Computed values

Formula, Symmetry, measured, Theory, Computed band gap [eV]
BaHf(BO3)2, R-3c, -, PBE0, 7.47
zirconium(IV) silicate, I4_1/amd, band gap = 7.1 eV (estimate from synchrotron-excited luminescence spectra), an optimally tuned hybrid with spin-orbit coupling, 7.58